DFT results

BaSrHf₂O₆ (space group P4/mmm) was studied in HSE06@PBE, where its calculated band gap equals 5.43 eV.

tetragonal SrTiO₃ (under biaxial strain of -1.5% in the (001) plane) was studied in PET-OMat-S (machine-learned potential), where its volume equals 12.0 Å³ per atom. Experiment gives unstrained SrTiO3 (I4/mcm) a volume of 11.84 Å³/atom (diffraction).

Within mBJ, Zn5S4Se (space group I-4m2) (+2.4% biaxial strain in the (001) plane) is found to have an electron effective mass of 0.25 electron masses.

Within SevenNet-l3i5 (machine-learned potential), GeSO₃ (space group P2₁/m) (remark: doubtful: it relaxed to a cell whose proportions differ from the given one's by over 8%; without LO-TO splitting) is found to have a highest zone-center phonon of 865 cm⁻¹.

Within DFT (PBE), Zr₅HfCN₅ (space group P3m1) (under uniaxial strain of +3% in the [11̄00] direction) is found to have a density of states within about 0.4 eV of the Fermi level of 0.298 states/eV per atom.

Within DFT (PBE), zinc-blende AlAs (space group F-43m) (at 4 GPa) is found to have a mean electronic relative permittivity of 9.222. Experiment gives AlAs (F-43m) at ambient pressure an electronic permittivity of 8.16.

LuPtBi (space group P4₂/mmc) was studied in DFT (PBEsol), where its density equals 12.99 g/cm³ and its mean distance to the nearest neighbour equals 2.890 Å.

Within DFT (PBEsol), calcite-type GaBO₃ (under biaxial strain of +1% in the (101̄0) plane) is found to have a volume of 8.7 Å³ per atom. In experiments on unstrained GaBO3 (R-3c), the volume is 8.53 Å³/atom (100 K, diffraction).

Pd₄GeSi (space group P6̄m2) was studied in DFT (r2SCAN), where its density of states within about 0.2 eV of the Fermi level equals 0.452 states/eV per atom.

Within DFT-LDA, MnFe2Ni3 (space group P4/mmm) (-1.6% biaxial strain in the (001) plane) is found to have a strain normal to the (001) plane of 1.557 %.

In₅P₄As (space group R3m) was studied in PET-MAD-S 1.6 (machine-learned potential), where its formation energy equals -0.37 eV per atom.

A sheet of CrPS4 was studied in DFT (PBE), where its largest spin moment on one atom equals 3.127 μB.